Simulation summary

r2SCAN meta-GGA predicts that RbZnP [P63/mmc] has a volume per atom of 26.1 Å³ per atom. mBEEF predicts that MgCu2SiS4 [I-42m] (+1.5% biaxial strain in the (001) plane) has a volume per atom of 18.9 Å³ per atom. In experiments on unstrained MgCu2SiS4 (Pmn21), the volume is 18.83 Å³/atom (293 K, diffraction). r2SCAN meta-GGA gives NbV2Al [I4/mmm] a volume per atom of 15.1 Å³ per atom. r²SCAN+SOC predicts that MoZn2Al [P4/mmm] has a volume per atom of 14.2 Å³ per atom. DFT (PBEsol) predicts that ordered AlP0.5As0.5 [Pmc2_1] has a volume per atom of 21.7 Å³ per atom. r2SCAN meta-GGA predicts that Na3TaSeS3 [Cm] has a volume per atom of 29.0 Å³ per atom. r2SCAN meta-GGA predicts that Ni3Zn3Si [R-3m] has a volume per atom of 12.6 Å³ per atom. PBEsol+D3(BJ) gives ordered HgTe0.75Se0.25 [P-43m] a volume per atom of 32.0 Å³ per atom. DFT (PBEsol) predicts that NaAgSe [Cmme] has a volume per atom of 26.7 Å³ per atom. DFT (PBEsol) predicts that YHfZr [P3m1] has a volume per atom of 24.2 Å³ per atom. GFN1-xTB (tight binding) gives Ge3Si2C [I-4m2] (+0.5% biaxial strain in the (001) plane) a volume per atom of 19.8 Å³ per atom. AM05 predicts that RhCd2 [P4/mmm] has a volume per atom of 20.3 Å³ per atom. r2SCAN meta-GGA gives Ti3Mo2Al [P4/mmm] a volume per atom of 16.0 Å³ per atom. BEEF-vdW gives Zr3SSe3Te2 [P3m1] a volume per atom of 29.1 Å³ per atom. TM gives KAgAsCl6 [C2] a volume per atom of 27.9 Å³ per atom. MACE-MPA-0 (machine-learned potential) gives Zr6Ti4CuAg [I4/mmm] a volume per atom of 19.8 Å³ per atom. PET-OMAD-S (machine-learned potential) gives Cd2Zn2STe3 [P3m1] a volume per atom of 28.7 Å³ per atom. HSE06 hybrid DFT predicts that FrYSe2 [R-3m] has a volume per atom of 33.3 Å³ per atom. r2SCAN meta-GGA predicts that Rb2PbCd2Te4 [C2/m] has a volume per atom of 37.5 Å³ per atom. HSE06 hybrid DFT predicts that NbSi3C3Sn [Pm] has a volume per atom of 13.7 Å³ per atom. r2SCAN meta-GGA gives ordered Ga0.5Al0.5N [R-3m] (+2.25% uniaxial strain along [0001]) a volume per atom of 9.0 Å³ per atom. r2SCAN meta-GGA predicts that γ-CuBr [F-43m] has a volume per atom of 22.6 Å³ per atom. Experimentally, it has a volume of 23.03 Å³/atom (diffraction). DFT (PBEsol) predicts that Hf3ZrO8 [P-4m2] has a volume per atom of 11.0 Å³ per atom. r2SCAN meta-GGA gives BaSrCuAs2 [Cmc2_1] (remark: doubtful: it relaxed to a cell whose proportions differ from the given one's by over 8%) a volume per atom of 29.2 Å³ per atom.